DFT results

Task: estimate the WC result for a (010)-oriented surface of silver indium sulfide (AgInS2) [Pna2_1, no. 33] (12.3 Å film).
Answer: calculated electronic band gap 1.0 eV
Measurements on bulk AgInS2 (Pna21) find a band gap of 1.98 eV (300 K, polarized electroreflectance).

Task: estimate the PBE+D3(BJ) result for a sheet of Sb4S3Se3 [Pmc2_1, no. 26] (1 layer) (remark: doubtful).
Answer: VBM depth below vacuum 5.3 eV

Q: What does PET-MAD-S 1.6 (machine-learned potential) give for Al at the Ge position (site 1 of 4) in Sn3Ge4SeTe6 [Cm, no. 8] (1 in 12)?
A: The substitution energy E_sub is -0.5 eV.

Q: What does DFT (PBE) give for a (001)-oriented surface of Cu2As [P4/nmm, no. 129] (5.9 Å film)?
A: The workfunction is 5.0 eV.

Task: estimate the r2SCAN meta-GGA result for HgK4P2 [R-3m, no. 166].
Answer: calculated electronic band gap 1.3 eV

Q: What does DFT (PBEsol) give for vanadium dioxide (VO2) [Pnma, no. 62]?
A: The ΔHf is -2.4 eV atom⁻¹.
Experimentally, V2O4 (alpha, P21/c) has a formation enthalpy of -1427.2 kJ/mol (298 K).

Task: estimate the DFT (PBE) result for a (110)-oriented surface of B2 rhodium aluminide [Pm-3m, no. 221] (10.6 Å film).
Answer: N(E) within ~0.2 eV of EF 0.361 states/eV per atom

Q: What does DFT (PBE) give for NbTa3 [Fm-3m, no. 225]?
A: The mass per unit volume is 14.47 g/cm3, the nearest-neighbor distance averaged over all atoms is 2.872 Å, the unit-cell parameter a is 6.634 Å, the Ta–neighbour distance averaged over the 8 closest atoms is 2.872 Å and the Nb–neighbour distance averaged over the 8 closest atoms is 2.872 Å.

Task: estimate the SevenNet-0 (machine-learned potential) result for the (11-20) surface of Y2ScAlN4 [R-3m] (6.6 Å film).
Answer: surface formation energy 1.5 J m⁻²

Task: estimate the DFT (PBE) result for a neutral P vacancy in AlInAsP [Pmm2, no. 25] (32-atom cell, from the pure elements) (remark: doubtful: it includes the strain energy of another functional's geometry).
Answer: formation energy 3.1 eV

Task: estimate the DFT (PBEsol) result for a (110)-oriented surface of NiCo [P4/mmm, no. 123] (6.9 Å film).
Answer: workfunction 4.9 eV

Task: estimate the DFT (PBEsol) result for a (100)-oriented surface of ReVSi4 [C2/m, no. 12] (11.5 Å film).
Answer: workfunction 4.5 eV

Task: estimate the GFN1-xTB (tight binding) result for Ge at the P position in zinc blende boron phosphide [F-43m, no. 216] (1 in 16).
Answer: calculated widest DOS gap near the Fermi level EF 1.926 eV and calculated HOMO-LUMO gap 0.000 eV
Measurements on undoped BP (F-43m) find a band gap of 2.0 eV (300 K).

Task: estimate the PBE+D4 result for BiSbSTe2 [R3m, no. 160].
Answer: calculated smallest direct gap 0.393 eV

Task: estimate the DFT (PBE) result for a (100) film of PdPt (about 9 Å thick ({111} on the underlying cubic axes), with Ni for the outermost Pd).
Answer: net magnetization 0.5 Bohr magnetons per atom

Task: estimate the DFT (PBEsol) result for Pt4Ru [Immm, no. 71].
Answer: unit-cell parameter a 2.749 Å, b lattice parameter 3.871 Å, c-axis lattice parameter 13.77 Å, mass per unit volume 19.97 g/cm3, nearest-neighbor distance averaged over all atoms 2.700 Å and shortest interatomic distance 2.666 Å